Computed values

1. LiHf2AsS3 (P-1): r2SCAN density ρ 5.94 g cm⁻³, energy above the lowest-energy combination of other phases 24 meV atom⁻¹, cohesive energy of the solid 5.25 eV atom⁻¹
2. V5C3H2 (R-3m): r2SCAN density ρ 5.72 g cm⁻³, cohesive energy of the solid 5.63 eV atom⁻¹, total DOS at the Fermi energy 0.49 per eV per atom
3. Lu3AuO6 (C2/m): r2SCAN V/N 13.6 Å³ per atom
4. ThVN3 (R3c): HSE06 calculated Eg 2.01 eV
5. EuPb (P4/mmm): r²SCAN+rVV10 bulk elastic modulus 42 GPa
6. PdGa2Br8 (C2/m): r²SCAN+rVV10 enthalpy of formation -0.77 eV atom⁻¹
7. CuZn2GaTe4 (I-42m): r²SCAN with spin-orbit coupling r2SCAN valence-band split-off energy 0.622 eV, valence-band-edge spin splitting calculated with r²SCAN 0.000 meV, r2SCAN Rashba coefficient αR at the valence band maximum 0.07 eV Å, uniaxial share of the spin texture around the valence band maximum, calculated with r2SCAN 50 %, r2SCAN overall share of valence-band-edge spins along a single axis 50 %
8. Sc2Co2Pb (P4/mbm), NSP calculation: r2SCAN V/N 17.2 Å³ per atom
9. Li2MgZn (F-43m): PBE enthalpy of formation -0.13 eV atom⁻¹
10. AcCl2F (P63/mmc): r²SCAN+rVV10 enthalpy of formation -3.48 eV atom⁻¹
11. Sc2O3 (scandia) (R-3c): HSE06 V/N 11.6 Å³ per atom [expt.: Sc2O3 (Ia-3): volume 11.80 Å³/atom (diffraction)]
12. NdPt3Si2 (Imma): r2SCAN enthalpy of formation -0.96 eV atom⁻¹
13. La2Pt2Sn (P4/mbm): PBE V/N 25.0 Å³ per atom
14. Pb2Hf5O12 (C2): PBE enthalpy of formation -2.92 eV atom⁻¹
15. CaZnS2 (P63mc): r2SCAN density ρ 3.20 g cm⁻³, energy above the lowest-energy combination of other phases 167 meV atom⁻¹, cohesive energy of the solid 3.92 eV atom⁻¹
16. Rb2GeTeO6 (P-31c): r²SCAN+rVV10 V/N 15.2 Å³ per atom
17. Eu2Bi2S5 (P-3m1): r²SCAN+rVV10 (remark: the magnetic order is undecided) net magnetization 1.55 μB/atom
18. Cs2SrBr2Cl2 (I4/mmm): r²SCAN+rVV10 enthalpy of formation -2.41 eV atom⁻¹
19. ZrCoAs (R3m), pH: 7: a Pourbaix diagram (r²SCAN, with tabulated energies of ions and oxides) Gibbs free energy relative to the stable Pourbaix phases at 1.23 V and pH 7 5.43 eV atom⁻¹, atomic fraction lost to dissolution or gas evolution at pH 7 and 1.23 V (excluding O and H) 33 %, volume ratio of oxygen-containing solid products to the parent phase at pH 7 and 1.23 V 1.4
20. Li4BiSe2I3 (P-3m1): r²SCAN+D4 enthalpy of formation -1.11 eV atom⁻¹
21. Ti2Co3AlSn (R3m): PBE enthalpy of formation -0.53 eV atom⁻¹
22. TbCuO2 (R-3m): r2SCAN (remark: 4f moments left out) net magnetization 0.00 μB/atom
23. KAs2Te (Pnma): HSE06 calculated Eg 1.34 eV
24. CoTaF6 (Fm-3m): r²SCAN+U enthalpy of formation -2.95 eV atom⁻¹
25. NiMnF4 (P-421m): HSE06 enthalpy of formation -2.70 eV atom⁻¹
26. KSnCl3 (potassium trichlorostannate) (P213): r²SCAN+rVV10 density ρ 2.63 g cm⁻³, cohesive energy of the solid 3.29 eV atom⁻¹
27. YNbN2I2 (P21/m): r²SCAN+D4 net magnetization 0.00 μB/atom
28. Nb6OsPt (Pm-3): r2SCAN enthalpy of formation -0.40 eV atom⁻¹
29. LiTaS2 (R3m): r2SCAN calculated Eg 0.91 eV
30. Cu10Te4S13 (Cm): r2SCAN V/N 20.2 Å³ per atom
31. La2Cd3Pb3 (Pmmm): r2SCAN net magnetization 0.00 μB/atom
32. LiFeO2 (lithium iron(III) oxide) (P-4m2): PBE calculated Eg 1.22 eV